Simulation summary

crystal	space group	functional	V/N [A^3/atom]	experiment
GeSn3	P-4m2	GFN1-xTB (tight binding)	31.0	-
TlBS3	P21/c	PET-OMat-S (machine-learned potential)	23.2	volume 21.44 Å³/atom (diffraction)
tetragonal O3W	P4/nmm	PW91	14.3	volume 13.83 Å³/atom (diffraction)
HfThSi2O8	I-4m2	DFT-PBEsol	12.0	-
HgGa2Se4	C2	DFT-PBEsol	25.4	-
CMo2NTi2	I-4m2	PET-OMat-S (machine-learned potential)	12.8	-
BaSrZrSnO6	P42/mmc	MACE-MPA-0 (machine-learned potential)	14.7	-
Bi2Te3	R-3m	PBE+D3(BJ)	33.4	volume 33.95 Å³/atom (diffraction)
O4SiSn	P2	DFT-PBE	16.5	-
L12 AlCu3	Pm-3m	DFT-PBE	12.6	-
Ag3Co4Cu	P-6m2	EAM (force field)	13.7	-
Al8S3Se3Te2	P3m1	PBE+D3(BJ)+SOC	24.7	-